Q: What does MVS give for Al$_{5}$PdCo$_{4}$ (P4/mmm)?
A: The electronic DOS in a window of about ±0.2 eV centered on the Fermi energy is 0.367 states/eV per atom.

Q: What does AM05 give for TaLaBa$_{2}$O$_{6}$ (R-3) (+0.75% uniaxial strain along [1-100]) (remark: doubtful)?
A: The m$_{h}$* (harmonic average over directions) is 1.666 m0.

Task: estimate the DFT-LDA result for PbCa$_{2}$Cl$_{6}$ (P-31c).
Answer: m$_{h}$* (harmonic average over directions) 5.403 m0

Task: estimate the HSE result for Ga$_{2}$Ir$_{3}$Zr (P4/mmm) (at 5 GPa).
Answer: electronic DOS in a window of about ±0.2 eV centered on the Fermi energy 0.203 states/eV per atom, polycrystalline shear modulus in the Voigt-Reuss-Hill approximation 111.6 GPa, E$_{VRH}$ 293.4 GPa, elastic stiffness constant C$_{13}$ 193.8 GPa, elastic stiffness constant C$_{33}$ 431.3 GPa and elastic stiffness constant C$_{44}$ 102.0 GPa

Task: estimate the r²SCAN result for ZnSn$_{2}$PbTe$_{4}$ (P4mm).
Answer: lattice parameter a 4.455 Å, lattice constant c 12.62 Å, density 6.764 g/cc and avg. NN distance r$_{NN}$ 2.971 Å

Task: estimate the GGA-PBEsol result for CuFeBr2I2 (P1) (+2% biaxial strain in the (001) plane).
Answer: average electron effective mass 4.08 m0

Q: What does MS1 give for In3GaN2As2 (Cm) (remark: doubtful: it includes the strain energy of another functional's geometry)?
A: The heat of formation is 0.01 eV atom⁻¹.

Q: What does GGA-PBEsol give for Mn$_{2}$Na$_{3}$SbO$_{6}$ (C2/m) (remark: doubtful: the gap is so narrow that the bands may be inverted)?
A: The average electron effective mass is 0.39 m0.

Q: What does MACE-MPA-0 (machine-learned potential) give for CoAg$_{6}$ (R-3)?
A: The polycrystalline shear modulus in the Voigt-Reuss-Hill approximation is 28.87 GPa, the E$_{VRH}$ is 78.23 GPa, the elastic stiffness constant C$_{11}$ is 138.9 GPa, the elastic stiffness constant C$_{12}$ is 70.35 GPa, the elastic stiffness constant C$_{13}$ is 60.31 GPa and the elastic stiffness constant C$_{33}$ is 149.4 GPa.

Q: What does DFT-LDA give for CsGeN (P4/nmm) (remark: doubtful: the cells may differ in a second way, such as a distortion that only some of them made, so their differences needn't come from the stated change)?
A: The average electron effective mass is 1.41 m0.

Task: estimate the GGA-PBEsol result for PtCo$_{2}$Fe$_{5}$ (R3m) (+3% biaxial strain in the (0001) plane).
Answer: electronic DOS in a window of about ±0.2 eV centered on the Fermi energy 0.954 states/eV per atom, near-E$_{F}$ spin polarization -66.15 %, highest spin moment of any atom 2.776 Bohr magnetons, strain energy E$_{s}$ 27.19 meV/atom and mean in-plane stress σ$_{∥}$ (positive = tensile) 11.69 GPa

Q: What does GGA-PBEsol give for InAg$_{2}$AsTe$_{4}$ (I-4)?
A: The m$_{h}$* (harmonic average over directions) is 0.649 m0.

Task: estimate the SCAN result for Mo$_{3}$Sb (Pm-3n) (+1% biaxial strain in the (001) plane).
Answer: electronic DOS in a window of about ±0.2 eV centered on the Fermi energy 0.662 states/eV per atom

Q: What does HSE give for Cu$_{5}$Ru$_{3}$Ti$_{8}$ (P4mm)?
A: The heat of formation is -0.18 eV atom⁻¹.

Q: What does r²SCAN give for PtCsO$_{6}$I (P312) (remark: without LO-TO splitting)?
A: The ω$_{max}$(Γ) is 666 1/cm.

Q: What does AM05 give for Mg$_{3}$Ni$_{6}$V$_{2}$Ta (Cmmm)?
A: The calculated E$_{gap}$ is 0.00 eV.

Q: What does HSE give for Hg$_{2}$MgS$_{3}$ (Cc) (-2.4% uniaxial strain along [010])?
A: The calculated lowest direct band-gap energy E$_{dir}$ is 1.626 eV, the strain energy E$_{s}$ is 2.450 meV/atom and the uniaxial stress (tension positive) is -1.298 GPa.

Q: What does DD-RSH-CAM give for GeCl$_{2}$Br$_{2}$ (C2/c)?
A: The calculated E$_{gap}$ is 6.88 eV.

Q: What does HSE give for IrSr$_{3}$ (P6$_{3}$22) (remark: without LO-TO splitting)?
A: The ω$_{max}$(Γ) is 150 1/cm.

Q: What does r²SCAN give for Pb4STe3 (R3m)?
A: The elastic stiffness constant C$_{33}$ is 44.63 GPa, the elastic stiffness constant C$_{44}$ is 29.86 GPa, the polycrystalline Poisson's ratio ν (Hill average) is 0.268, the polycrystalline longitudinal elastic wave velocity v$_{l}$ is 2.819 km s⁻¹, the isotropic aggregate V$_{S}$ is 1.586 km s⁻¹ and the Debye temperature Θ$_{D}$ from the average sound velocity is 162.0 K.

Q: What does HSE give for HgCaPH (R-3m) (remark: doubtful: it includes the strain energy of another functional's geometry)?
A: The heat of formation is -0.50 eV atom⁻¹.

Task: estimate the r²SCAN+rVV10 result for TiSnPtS6 (P3m1) (-1.6% biaxial strain in the (0001) plane).
Answer: mean atomic volume 20.2 Å³ per atom

Task: estimate the SevenNet-0 (machine-learned potential) result for Cd$_{5}$ZnBa$_{5}$ (Amm2) (+1% biaxial strain in the (001) plane).
Answer: strain energy E$_{s}$ 0.558 meV/atom and mean in-plane stress σ$_{∥}$ (positive = tensile) 0.242 GPa

Experimentally, KCl (Fm-3m) has a volume of 30.94 Å³/atom (diffraction).
Task: estimate the vdW-DF2 result for rock-salt KCl (Fm-3m).
Answer: mean atomic volume 31.6 Å³ per atom

Q: What does r²SCAN-L give for Al$_{2}$Ga$_{3}$Zr$_{3}$ (Pmmm)?
A: The electronic DOS in a window of about ±0.2 eV centered on the Fermi energy is 0.486 states/eV per atom.

When CoAl (CsCl type, Pm-3m) is measured, the bulk modulus is 162 GPa.
Task: estimate the GGA-PBEsol result for CoAl (Pnma).
Answer: bulk modulus K 177 GPa

Task: estimate the r²SCAN result for Al$_{8}$Au (I4/mmm).
Answer: mean atomic volume 15.9 Å³ per atom

Task: estimate the DFT-LDA result for Al$_{6}$CuCo (P-6m2) (remark: doubtful: it includes the strain energy of another functional's geometry).
Answer: heat of formation -0.18 eV atom⁻¹

Experimentally, unstrained SiO2 (P42/mnm) has an optical gap of 8.75 eV (single crystal, 290 K, optical absorption threshold).
Task: estimate the HSE result for SiO2 (P21) (+3% shear strain between [100] and [010]).
Answer: calculated lowest direct band-gap energy E$_{dir}$ 7.415 eV, m$_{h}$* (harmonic average over directions) 2.117 m0, strain energy E$_{s}$ 1.122 meV/atom and σ$_{shear}$ 0.764 GPa

Task: estimate the r²SCAN result for TiMo2Si3Ge3 (C2) (+2.4% uniaxial strain along [010], other dimensions held).
Answer: electronic DOS in a window of about ±0.2 eV centered on the Fermi energy 0.339 states/eV per atom, strain energy E$_{s}$ 7.864 meV/atom and uniaxial stress (tension positive) 7.018 GPa

Q: What does mBEEF give for Pt$_{3}$Sc$_{2}$Ca (P4/mmm) (+1.5% uniaxial strain along [001])?
A: The electronic DOS in a window of about ±0.2 eV centered on the Fermi energy is 0.526 states/eV per atom.

Task: estimate the PET-OMat-S (machine-learned potential) result for Sn$_{2}$AgNi$_{2}$ (P3m1).
Answer: bulk modulus K 107 GPa